DFT results

At the DFT-PBEsol level, S5Ta2 in C2/m shows a volume of 29 Å³/atom. According to DFT-r2SCAN, Ga2GeS in I-42d has a lowest optical phonon at the zone centre (negative if imaginary) of 78.77 cm⁻¹ and a lattice thermal conductivity along the c axis at 300 K of 9.724 W/(m K). At the DFT-HSE06 level, ordered In0.75Ga0.25Te0.25Se0.25S0.5 in Pm (remark: doubtful: it includes the strain energy of another functional's geometry) shows an energy of mixing from In3GaTeS3 and In3GaTeSe3 in the Pm structure of -5.660 meV/atom. According to AM05, AlCGaO in Pmm2 has a highest zone-centre vibration of the computed cell of 801.3 cm⁻¹ and an energy of mixing from Al2CO and Ga2CO in the P-4m2 structure of -10.73 meV/atom. According to DFT-PBEsol, AuCoSn in I4/mmm has an elastic constant C33 of 245.9 GPa, an elastic constant C44 of 12.09 GPa and a Poisson's ratio (Hill average) of 0.395. At the DFT-r2SCAN level, In2O3 in Pbcn (-1.5% biaxial strain in the (010) plane) shows a lowest optical phonon at the zone centre (negative if imaginary) of 97.48 cm⁻¹. According to DFT (LDA), ThSi2-type Si2Y (+1.5% uniaxial strain along [100]) has a computed band gap of 0.0 eV. Experiment gives unstrained Si2Y (phase not stated) a band gap of 0 eV (metallic, no gap). At the DFT-r2SCAN level, Ba2BiO6Os in R-3 (at 6 GPa) (remark: not the ground state) shows a volume of 15 Å³/atom. According to DFT-r2SCAN, OSZn2 in P-4m2 (remark: doubtful) has a mean lattice thermal conductivity at 300 K of 18.02 W/(m K). At the PET-OMat-S (machine-learned potential) level, YSc3GaN5 in R3m shows a formation energy of -1.5 eV/atom. According to DFT-PBEsol, fluorite CaF2 (remark: without LO-TO splitting) has a highest zone-center phonon of 319 cm-1. When it is measured, the highest zone-centre phonon is 323 cm⁻¹ (fluorite, single crystal, 300 K, Raman spectroscopy). According to DFT-r2SCAN, Au2MoTi5 in P-4m2 has a resistivity from phonons at 300 K (in the basal plane) of 46.07 μΩ cm, a resistivity from phonons at 300 K (along c) of 83.66 μΩ cm, an electron-phonon coupling constant λ of 0.403 and an electrons' mean free path at 300 K of 3.515 nm. At the DFT-r2SCAN level, AsBiRh2Ti2 in P-4m2 shows a formation energy of -0.8 eV/atom. At the r2SCAN+D3(BJ)-ATM level, Al2GaLu2N5 in R-3m (-2.4% uniaxial strain along [1-100]) shows a computed smallest direct gap of 2.209 eV. According to DFT-HSE06, CaMg2S3 in P-3m1 has a computed smallest direct gap of 4.489 eV. According to vdW-DF-cx, Ag3Cu2 in Fmmm has a density of states within about 0.4 eV of the Fermi level of 0.275 states/eV per atom.